DFT results

r2SCAN+rVV10 gives LiNbO2 in P63/mmc a formation energy of -2.7 eV/atom.

r2SCAN predicts that NiCuSe2 in P3m1 has a formation energy of -0.2 eV/atom.

r2SCAN predicts that Ru2MgP in Fm-3m has a formation energy of -0.2 eV/atom.

r2SCAN gives Y2Ge5 in Pmmn a formation energy of -0.6 eV/atom.

r2SCAN predicts that ZnCu2Ni in P4/mmm has a formation energy of -0.1 eV/atom.

r2SCAN+rVV10 gives Ga2Sc5Sb in I4/mcm a formation energy of -0.7 eV/atom.

r2SCAN+rVV10 predicts that ordered CdPbAs1.5P0.5 in C2 has a formation energy of 0.0 eV/atom.

HSE06 predicts that CdMg2S3 in Fdd2 has a formation energy of -1.3 eV/atom.

r2SCAN gives Al2CS in I-42d a formation energy of -0.7 eV/atom.

r2SCAN predicts that FeZr26P27 in Fm-3m has a formation energy of -1.5 eV/atom.

r2SCAN+rVV10 predicts that Bi4ZnLa2 in P-4m2 has a formation energy of -0.8 eV/atom.

r2SCAN predicts that Ti3Mn in Fm-3m has a formation energy of -0.1 eV/atom.

r2SCAN gives RhSm2Ge3 in P6/mmm a formation energy of -0.9 eV/atom.

r2SCAN predicts that Zn3RhBa3 in Cmcm has a formation energy of -0.3 eV/atom.

r2SCAN gives Ga2Y5Sb2 in Cmce a formation energy of -1.0 eV/atom.

r2SCAN predicts that Ta54P in P4/mmm (no spin) has a formation energy of 0.0 eV/atom.

r2SCAN predicts that Ti4N5 in C2/m has a formation energy of -1.7 eV/atom.

r2SCAN+U predicts that FeCr4Sn3P8O32 in Cm has a formation energy of -2.3 eV/atom.

r2SCANh predicts that Be15GeSi16As32 in I-4 has a formation energy of -0.3 eV/atom.

r2SCAN+rVV10 predicts that NaLi2Bi in Fm-3m has a formation energy of -0.6 eV/atom.

r2SCAN predicts that Bi2La2Ca in P4/mbm has a formation energy of -1.1 eV/atom.

r2SCAN predicts that MoTiZr in P4/nmm has a formation energy of 0.0 eV/atom.

r2SCANh predicts that Sc7Au8NiS16 in C2/m has a formation energy of -1.3 eV/atom.

r2SCAN+rVV10 gives ZnRhLa in Pnma a formation energy of -0.7 eV/atom.

r2SCAN gives ZrTi2Ge in Cmcm a formation energy of -0.6 eV/atom.

r2SCANh gives Bi15O24B in P1 a formation energy of -1.3 eV/atom.

r2SCAN gives ZrPd6Bi in P4/mmm a formation energy of -0.5 eV/atom.

Experimentally, CaNb2O6 (Pbcn) has a formation enthalpy of -2664 kJ/mol (powder, 298.15 K). HSE06 gives CaNb2O6 in Pmma a formation energy of -2.9 eV/atom.

r2SCAN predicts that Cr47MoC48 in P-62m has a formation energy of 0.1 eV/atom.

HSE06 gives ordered Mg0.125Cd0.875O in Cm a formation energy of -1.2 eV/atom.

r2SCAN gives Sc5ZrC4 in C2/m a formation energy of -0.6 eV/atom.

r2SCANh predicts that half-Heusler BiPdLa has a formation energy of -1.2 eV/atom.